When PdPt₃Si₄ (space group No. 38) is calculated with DFT-PBE, the calculated bandgap energy is 0.00 eV. We ran optB88-vdW on NaInBr₄ (space group No. 156) (-1.5% axial strain in the [112̄0] direction) and found that its strain energy is 0.309 meV per atom and its uniaxial stress σ (positive in tension) is -0.266 GPa. When Li2Ga2Se3Te (space group P3m1) is calculated with PBE+D3(BJ) (remark: doubtful), the DOS near E_F (about ±0.2 eV) is 0.219 states/eV per atom. When B₃Sb₂As (space group No. 44) (+0.75% isotropic strain within the (001) plane) is calculated with DFT-PBEsol, the a-axis lattice constant is 3.619 angstrom, the b lattice parameter is 10.86 angstrom, the c lattice constant is 5.065 angstrom, the density is 5.855 g/cm³, the mean nearest-neighbour (NN) spacing is 2.143 angstrom and the shortest bond length from B to its first coordination sphere is 2.073 angstrom. When CoPdSi (space group No. 216) is calculated with DFT-PBE, the lowest optical phonon frequency at Γ (imaginary shown as negative) is 233.0 cm⁻¹. When ordered Si₀.₅Ge₀.₅ (space group No. 194) is calculated with TPSS (remark: doubtful: it includes the strain energy of another functional's geometry), the relative energy E_rel (reference: Cm structure) is 317.8 meV per atom. In experiments on AlCl3 (C2/m), the volume is 22.09 Å³/atom (diffraction). When AlCl₃ (space group No. 12) is calculated with PBE+D3, the volume is 23.0 Å^3/atom. When MnFePtNi (space group No. 47) is calculated with DFT-PBE, the DOS near E_F (about ±0.4 eV) is 0.876 states/eV per atom and the maximum site-projected spin moment is 3.038 Bohr magnetons. In the lab, unstrained VMoO5 (P4/n) shows an optical gap of 0.9 eV (direct allowed plot, lower of two edges, photoacoustic spectroscopy). When VMoO₅ (space group No. 85) (+1.2% isotropic strain within the (001) plane) is calculated with rev-vdW-DF2, the calculated bandgap energy is 0.00 eV. We ran DFT-PBE on cubic CsGeBr₃ (at a pressure of 0.5 GPa) and found that its electron band mass is 0.13 m₀. When BiAl₃O₆ (space group No. 6) is calculated with DFT-PBE, the volume is 12.3 Å^3/atom. We ran DFT-PBE on CdTiSb₂ (space group No. 156) (lattice parameters set to CdZrSb₂ values) and found that its average electron speed at the Fermi level is 2.159 10⁵ m/s. We ran SCAN on ordered Hf₀.₂₅Ti₀.₇₅Si₂ (space group No. 25) (remark: doubtful: it includes the strain energy of another functional's geometry) and found that its formation energy from the elements is -0.52 eV atom⁻¹. When HfZrNbN₃ (space group No. 164) (+3% isotropic strain within the (0001) plane) is calculated with PET-OMat-S (machine-learned potential), the volume is 12.0 Å^3/atom. When NbVO₅ (space group No. 8) is calculated with DFT-PBEsol, the shortest bond length from O to its first coordination sphere is 1.591 angstrom and the maximum distance from O to its first-shell neighbors is 2.161 angstrom. We ran rev-vdW-DF2 on MgSiPAs (space group No. 160) and found that its volume is 22.7 Å^3/atom.